TaW4Mo4 (I4/mmm, no. 139), (100) slab, thickness t = 14.2 Å; DFT-r2SCAN; nearest-neighbor distance averaged over all atoms: 2.676 angstrom; film thickness (nucleus to nucleus): 12.55 angstrom; minimum distance between any two atoms: 2.536 angstrom
NbWCr2 (P4/mmm, no. 123), Va_Nb[0] defect, supercell size: 32 atoms; r²SCAN+rVV10; DOS near E_F (about ±0.4 eV): 0.815 states/eV per atom
Zr3InB (Pm-3m, no. 221), C_B defect, with 12.5% carbon; HISS; DOS near E_F (about ±0.4 eV): 0.404 states/eV per atom
Hf2Pt9Sb (P4/mmm), neutral Pt vacancy (site 2 of 4), 24-atom cell; v2-sregTM; DOS near E_F (about ±0.4 eV): 0.402 states/eV per atom
Sc4Zr (I4/m, no. 87); r²SCAN+SOC; DOS near E_F (about ±0.2 eV): 1.374 states/eV per atom
Ir4Co5, (110)-oriented slab, ~11 Å thick ({100} of the parent cubic lattice); PBEsol+DMFT; maximum dynamically screened moment of a d shell in the paramagnetic state: 0.801 Bohr magnetons; max. instantaneous d moment: 1.659 Bohr magnetons; quasi-particle mass in units of the bare band mass: 1.718
LaPdAuAg (R3m, no. 160), (11-20) slab, thickness t = 11.5 Å; TM (remark: doubtful: it includes the strain energy of another functional's geometry); surface energy γ: 1.24 J m-2
chalcopyrite CuAlS2, Te_S defect, 1-in-16 replacement; HSE12s; calculated widest band gap in the vicinity of the Fermi level: 2.822 eV; calculated ε(lowest unoccupied) − ε(highest occupied): 2.822 eV [measured: undoped CuAlS2 (I-42d): band gap = 3.49 eV (300 K, optical)]
ordered Zr0.5Ti0.5Fe (P4/mmm, no. 123), Mg_Ti defect, 1-in-8 replacement; DFT (LDA); DOS near E_F (about ±0.4 eV): 0.616 states/eV per atom
RuIn3 (Pnma), (100) surface, 10.9 Å film; DFT-HSE06; calculated band gap E_g: 0.00 eV
Ca3ZnN (Pm-3m, no. 221); DFT-HSE06; mean atomic volume: 23.4 Å3/atom
Y2CS (P6_3/mmc, no. 194), (11-20) slab, thickness t = 5.5 Å; DFT-HSE06; calculated smallest valence-to-conduction band gap at the same k-point: 0.892 eV